Simulation summary

MnAg2Ga [P4/mmm, tetragonal], in the unit cell of MnCu2Ga by r²SCAN → DOS within ~0.4 eV of EF 0.246 states/eV per atom, largest local magnetic moment (spin contribution) 3.325 μB
Co3PtCu [R3m, rhombohedral], 10 GPa by EV93 → DOS within ~0.2 eV of EF 0.836 states/eV per atom, spin polarisation near the Fermi level -64.75 %, largest local magnetic moment (spin contribution) 1.788 μB
cubic perovskite KTaO3, (110) plane strained biaxially by +2%, remaining dimensions unchanged by HSE → average electron effective mass 0.41 m0 [measured: unstrained KTaO3 (perovskite, Pm-3m): electron mass 0.69 m_e]
Fe2Pt2PdNi2 [C2/m, monoclinic] by GGA-PBEsol → DOS within ~0.2 eV of EF 0.912 states/eV per atom, spin polarisation near the Fermi level -49.72 %, largest local magnetic moment (spin contribution) 2.850 μB
Ru3CuAl2 [P3m1, trigonal] by MACE-MPA-0 (machine-learned potential) → E_f -0.14 eV per atom
ZrO2 [C2/m] by GGA-PBEsol → E_f -3.46 eV per atom [measured: ZrO2 (P21/c): formation enthalpy -1097 kJ/mol (298 K, NIST-JANAF thermochemical tables)]
PtCo2 [Fd-3m, cubic] by LDA → DOS within ~0.2 eV of EF 1.449 states/eV per atom, spin polarisation near the Fermi level -81.55 %, largest local magnetic moment (spin contribution) 1.743 μB
AmOI, freestanding sheet by rev-vdW-DF2+U+SOC → ionization potential (IP) 6.08 eV
SrPb2Te3 [Immm, orthorhombic] by GGA-PBEsol → average volume per atom 34.5 Å³ per atom
BeCaTe2 [I-42d] by HSE → E_f -0.98 eV per atom
HfRhIn5 [P4/mmm, tetragonal], 1 GPa by r²SCAN → volume change -1.016 %
ordered Zr0.5Ti0.5O2 [I4_1md, tetragonal], 12 GPa by GGA-PBEsol → directionally averaged hole effective mass (harmonic mean) 1.877 m0
HfPt3Zn2 [P4/mmm] by r²SCAN (remark: doubtful: it relaxed to a cell whose proportions differ from the given one's by over 8%) → average volume per atom 15.4 Å³ per atom
LiSbO3 [R-3c, rhombohedral] by r²SCAN+SOC → average volume per atom 10.4 Å³ per atom [measured: LiSbO3 (Pnna): volume 10.78 Å³/atom (diffraction)]
CuHg2InS4 [Cm, monoclinic] by AM05 → average volume per atom 23.5 Å³ per atom
Nb3VAu2 [Pm, monoclinic] by HISS → DOS within ~0.4 eV of EF 0.480 states/eV per atom